DFT results

- fluorite-type cobalt disilicide, -0.5% isotropic strain within the (001) plane: GFN1-xTB (tight binding) volume 13.6 Å³ per atom [measured: unstrained CoSi2 (Fm-3m): volume = 12.87 Å³/atom (diffraction)]
- SiSn (C2/m, #12): PET-OMat-S (machine-learned potential) volume 27.6 Å³ per atom
- YInAlAs3 (I4mm): DFT-PBE volume 22.9 Å³ per atom
- Ga$_2$La (P6/mmm, #191): PET-OMat-S (machine-learned potential) volume 24.2 Å³ per atom [measured: volume = 23.79 Å³/atom (diffraction)]
- ZnCdTe$_2$ (P3m1, #156), +1% isotropic strain within the (0001) plane: DFT-PBE volume 33.3 Å³ per atom
- delta-Al$_3$Ni$_2$ (P$\bar{3}$m1, #164): DFT-PBE volume 13.9 Å³ per atom
- GaAl3PSb3 (Cm): DFT-PBE volume 27.9 Å³ per atom
- PdNi3Si2 (P-3m1), at 3 GPa: DFT-PBE volume 11.8 Å³ per atom
- NaMnO2 (P-1), +0.5% uniaxial strain along [001]: PET-OMat-S (machine-learned potential) volume 11.4 Å³ per atom [measured: unstrained NaMnO2 (C2/m): volume = 10.70 Å³/atom (diffraction)]
- WNbZr$_2$C$_4$ (C2/m, #12), -2.4% [100] uniaxial strain: DFT-PBEsol volume 11.4 Å³ per atom
- Cr$_2$CuAgO$_4$ (C2/m, #12): SevenNet-l3i5+D3(BJ) (machine-learned potential) volume 11.7 Å³ per atom
- Sn2SSe (Pmn21), at 2 GPa: rVV10 volume 25.9 Å³ per atom
- lithium manganese dioxide (LiMnO$_2$) (R3m, #160): DFT-PBE (remark: not the ground state) volume 9.7 Å³ per atom [measured: LiMnO2 (Pmmn): volume = 9.26 Å³/atom (diffraction)]
- Al$_5$NbTi$_2$ (Pmm2, #25): DFT-PBE volume 16.2 Å³ per atom
- ZnNiLa$_2$Sb$_4$ (P$\bar{4}$m2, #115), pressure: 4 GPa: DFT-PBE volume 24.1 Å³ per atom
- SrCaZr2O6 (I-42m), -1% uniaxial strain along [001]: rigid-ion Morse (force field) volume 13.6 Å³ per atom
- CdMgSSe (R3m, #160): revPBE volume 21.3 Å³ per atom
- PtCo$_5$Ti$_4$ (P4/mmm, #123), +3% isotropic strain within the (001) plane: SevenNet-l3i5 (machine-learned potential) volume 13.6 Å³ per atom
- GeSi$_2$O$_6$ (C222, #21), +0.8% isotropic strain within the (010) plane: rigid-ion Morse (force field) volume 15.0 Å³ per atom
- TaVS5 (I4mm), at 2 GPa: DFT-PBEsol volume 29.9 Å³ per atom
- InScN$_2$ (R$\bar{3}$m, #166), +2% isotropic strain within the (0001) plane: DFT (r2SCAN) volume 12.4 Å³ per atom
- rock-salt LiCl (Fm-3m): DFT (LDA) volume 15.5 Å³ per atom [measured: volume = 17.00 Å³/atom (diffraction)]
- AlSc$_4$N$_5$ (R$\bar{3}$m, #166), -1.5% [11$\bar{2}$0] uniaxial strain: DFT-PBE volume 10.8 Å³ per atom
- fluorite-type nickel disilicide: rSCAN volume 13.1 Å³ per atom [measured: volume = 13.17 Å³/atom (diffraction)]
- cubic columbium carbide: DFT (LDA) volume 10.9 Å³ per atom [measured: volume = 11.16 Å³/atom (diffraction)]
- PdPtSi (F$\bar{4}$3m, #216), +1.5% [001] uniaxial strain: DFT-PBE volume 15.7 Å³ per atom
- Ga$_6$Ni$_5$Mg$_4$ (R3m, #160): DFT-PBE volume 16.5 Å³ per atom
- Te (Pm-3m): DFT (r2SCAN) volume 32.4 Å³ per atom [measured: Te (P3221): volume = 33.77 Å³/atom (diffraction)]
- SiGe (P3m1, #156): GFN1-xTB (tight binding) volume 23.1 Å³ per atom
- ruthenium monosilicide (RuSi) (Fm$\bar{3}$m, #225), pressure: 4.5 GPa: DFT-PBE volume 14.2 Å³ per atom
- MgCoTi2O6 (R3): DFT-PBE volume 10.5 Å³ per atom
- VTaO$_5$ (I4mm, #107): PET-OMAD-S (machine-learned potential) volume 16.9 Å³ per atom [measured: VTaO5 (Pnma): volume = 16.19 Å³/atom (diffraction)]